1. Cu9Al4 in P-43m: r2SCAN incompressibility 148 GPa
2. (H3O)MgZr2(HSO4)(SO4)5·3H2O in P1: r²SCAN+rVV10 mean atomic volume 11 Å³ per atom
3. Ta3Nb2Ru in Imma, (001) surface: r2SCAN work function 4.4 eV
4. kesterite Ag2ZnGeS4 in No. 82: HSE06 calculated minimum direct band gap 2.19 eV, calculated energy gap including spin-orbit interaction 2.18 eV [experiment: Ag2ZnGeS4 (phase not stated): band gap = 2.5 eV (powder); Ag2ZnGeS4 (tetragonal, I-42m): band gap = 2.5 eV]
5. NbMn2 Laves phase: r2SCAN maximum local moment m_max 3.00 μB, magnetization 0.00 T, abs(P(EF)) 0.00 %
6. Rb2Li2ZrSe4 in C222: r²SCAN+rVV10 mean atomic volume 29 Å³ per atom
7. Tc4Al3 in No. 139: r2SCAN rigidity modulus 131 GPa, E-modulus 328 GPa
8. SnC2O4 in No. 15: DD-RSH-CAM with spin-orbit coupling calculated bandgap 5.4 eV
9. Sr5Cr3O12F in P63: r²SCAN+U E_f -2.8 eV/atom
10. CsBiGeS4 in P21/c: r²SCAN+rVV10 net spin moment 0.0 μB per atom
11. Cd8GeSi8Sb14O in No. 5, no spin: HSEsol mean atomic volume 28 Å³ per atom
12. RuTe2 in Pa-3, (210) surface: r2SCAN surface energy per unit area 1.1 J/m²
13. NiRh4Ge2 in Pnma: r2SCAN density ρ 10.86 g/cm3, energy relative to competing phases 71 meV/atom, cohesive energy Ec 5.21 eV/atom, density of states at the Fermi level 0.93 per eV per atom
14. KLaGeS4 in No. 4: r2SCAN mean atomic volume 27 Å³ per atom
15. Sr5Si3(102) slab in No. 140: r2SCAN work function 2.7 eV
16. CdGa4Sb4S in No. 160: r²SCAN+rVV10 Wulff shape flatness 1, area-averaged γ of the equilibrium crystal shape (ECS) 0.66 J/m²
17. ordered Hf0.75Zr0.25O2 in No. 2, point defect Te_{Hf}: the study of a defect in HSE06 (with r²SCAN's lattice and size correction) EC − ED (HSE06) 3.60 eV, deepest defect level from the nearest band edge (HSE06) 1.94 eV
18. Hf2AsTe2 in No. 166: r²SCAN+rVV10 E_f -1.1 eV/atom
19. Mg3Ag4 in I4/mmm: r2SCAN mean atomic volume 18 Å³ per atom
20. ullmannite-type IrSbSe: G0W0@r²SCAN (with r²SCAN's spin-orbit coupling added) calculated direct bandgap Eg,dir (G0W0 with SOC) 1.89 eV, calculated Eg,dir − Eg (G0W0+SOC) 0.25 eV
21. Sr3B2S6 in No. 15: an estimate of Ce³⁺'s light (PBEsol ΔSCF and a learned potential's force constants, scaled to measurement) estimated Ce³⁺ 5d–4f photoluminescence (PL) energy 2.44 eV
22. Fe3CrV4O16 in No. 10: r²SCAN+U mean atomic volume 12 Å³ per atom
23. Li2CoW2O8(001) slab in No. 2: r²SCAN+U E_ads(H) on an anion 0.14 eV
24. YbAlB4 in Pbam: PBEsol rigidity modulus 158 GPa, E-modulus 366 GPa
25. Sr6CdHf(BO3)6 in R-3: DD-r²SCANH with spin-orbit coupling calculated bandgap 7.8 eV
26. arsenopyrite FeAsS, point defect V_{As} (q = 0): r2SCAN change in net spin moment caused by a single vacancy 1 μB
27. CuInTeS in No. 9: the study of doping limits (r²SCAN+rVV10, against HSE06's band edges) p-type doping limit relative to the valence band maximum -0.20 eV, n-type Fermi-level pinning position below the conduction band edge 0.09 eV
28. Sc4AgZn3 in No. 123: r2SCAN E_f -0.4 eV/atom
29. La3SiO2N3(001) slab in No. 42: r2SCAN (remark: may be polar) surface energy per unit area 1.4 J/m²
30. Tl24PbZn7Cl40 in No. 119: HSEsol mean atomic volume 28 Å³ per atom
31. Zr2RhGe2 in No. 12: r2SCAN net spin moment 0.0 μB per atom
32. Hf3Al2 in No. 136: r²SCAN+rVV10 Wulff shape elongation 1, Wulff shape flatness 1.019, percentage area of the main crystallographic form in the equilibrium habit 25 %, area-averaged γ of the equilibrium crystal shape (ECS) 2.20 J/m², E_form (5 nm NP) -0.049 eV/atom, equilibrium crystal shape (ECS) sphericity Ψ 0.98